First-principles data

r2SCAN run on MgHgS2 in P3m1, +0.75% uniaxial strain along [1-100] finished: lowest ω_opt(Γ) (< 0 if imaginary) = 21.43 cm-1
vdW-DF3-opt2 run on Ca6S5Se in No. 12, uniaxially strained by -1% along [100] finished: calculated minimum direct band gap = 2.791 eV
PET-MAD-S 1.6 (machine-learned potential) run on Mg2CdZnTe4 (magnesium cadmium zinc telluride) in No. 25 finished: cell volume per atom = 32.6 Å3/atom
r2SCAN run on B1 AlN, (110)-plane biaxial strain: -1% finished: lowest ω_opt(Γ) (< 0 if imaginary) = 485.2 cm-1, lattice thermal conductivity at 300 K, averaged over x, y and z = 95.35 W/m-K, average lattice thermal conductivity of the isotopically pure crystal at 300 K = 95.44 W/m-K; vs experiment: unstrained AlN (P63mc): thermal conductivity 170 W/(m K) (packaging ceramic)
HSE06 run on rock-salt GaTe in No. 225 finished: DOS within ~0.2 eV of EF = 0.361 states/eV per atom, mean magnitude of the group velocity on the Fermi surface = 12.52 10⁵ m/s
PBEsol run on intermetallic Ti3Ru in No. 71 finished: transverse sound velocity vt of the polycrystalline aggregate = 3.417 km/s, θD from elastic constants = 457.9 K
LAK run on V3SnN (vanadium tin nitride) in No. 221 finished: enthalpy of formation = -0.46 eV atom⁻¹
vdW-DF3-opt1 run on Zn4SSeTe2 in I-42m finished: enthalpy of formation = -0.55 eV atom⁻¹
r2SCAN run on intermetallic ZnAu in No. 166, 2/2 superlattice finished: cell volume per atom = 16.1 Å3/atom; vs experiment: ZnAu (Pm-3m): volume 15.58 Å³/atom (diffraction)
SevenNet-l3i5 (machine-learned potential) run on intermetallic MgPt2In in No. 139 finished: enthalpy of formation = -0.71 eV atom⁻¹
r2SCAN run on Mg2Pb2SSe3 in P3m1 finished: calculated bandgap = 1.63 eV
HSE06 run on Ba2Cu2O3 (barium copper oxide) in No. 12 finished: calculated bandgap = 3.55 eV
r2SCAN+D3(BJ) run on F in R-3m, at 6 GPa (remark: without LO-TO splitting) finished: ω_max(Γ) = 1037 cm-1
r2SCAN run on Sc4Se3STe2 in No. 5, (010)-plane biaxial strain: -2% finished: εs = 19.8
PBEsol run on PtB (platinum boride) in No. 139 finished: intrinsic resistivity at 300 K = 9.1 μΩ-cm
LDA run on 3R-NbSe2 in No. 160, (0001)-plane biaxial strain: +0.5% finished: DOS within ~0.2 eV of EF = 0.890 states/eV per atom, mean magnitude of the group velocity on the Fermi surface = 2.654 10⁵ m/s, total energy per atom referenced to zero strain = 0.564 meV per atom, average in-plane stress (σxx + σyy)/2 (tensile > 0) = 0.942 GPa
HSE06 run on HfNbCGa in No. 186 (remark: doubtful: it includes the strain energy of another functional's geometry) finished: enthalpy of formation = -0.78 eV atom⁻¹
optB86b-vdW run on B2NP in P-4m2, at 2 GPa finished: cell volume per atom = 8.7 Å3/atom
r2SCAN run on PdTe2 (palladium telluride) in No. 58, lattice fixed to that of NiTe2 finished: DOS within ~0.2 eV of EF = 0.502 states/eV per atom
OFR2 run on intermetallic Fe5Al3 in No. 229 finished: DOS within ~0.2 eV of EF = 0.948 states/eV per atom, spin polarisation near the Fermi level = -49.08 %, maximum spin magnetic moment on a single atom = 2.165 Bohr magnetons
PBEsol run on HgSiSe in No. 31 finished: lowest ω_opt(Γ) (< 0 if imaginary) = 33.76 cm-1
PBEsol run on B4N2PAs in P3m1, at 12 GPa finished: lowest ω_opt(Γ) (< 0 if imaginary) = 129.4 cm-1
PBEsol run on intermetallic Zr4PdAg in No. 123 finished: DOS within ~0.4 eV of EF = 0.638 states/eV per atom
PBEsol run on Be4CdZn3S8 (beryllium cadmium zinc sulfide) in No. 156 finished: enthalpy of formation = -0.87 eV atom⁻¹
PBEsol run on Sr2CaNi3Si6 in C2/m finished: enthalpy of formation = -0.61 eV atom⁻¹
r2SCAN run on intermetallic PtAg3 in No. 12 (remark: without LO-TO splitting) finished: ω_max(Γ) = 180 cm-1
HSE06 run on SnZn3Te4 (tin zinc telluride) in No. 215 finished: lowest ω_opt(Γ) (< 0 if imaginary) = 36.02 cm-1
PBEsol run on SnCu2MgSeTe3 in No. 8 finished: lowest ω_opt(Γ) (< 0 if imaginary) = 44.31 cm-1
PBEsol+DMFT run on intermetallic TiAgZnIn in No. 99 finished: calculated bandgap = 0.00 eV
r2SCAN run on Co2Sn2Ge in P-3m1, on the lattice of Co2Al2Ge finished: DOS within ~0.2 eV of EF = 0.322 states/eV per atom
optB88-vdW run on intermetallic Ti6ReMoNi4 in No. 139 finished: cell volume per atom = 14.2 Å3/atom
r2SCAN+rVV10 run on Hf2Ti3MoN6 (hafnium titanium molybdenum nitride) in No. 164 finished: DOS within ~0.4 eV of EF = 0.474 states/eV per atom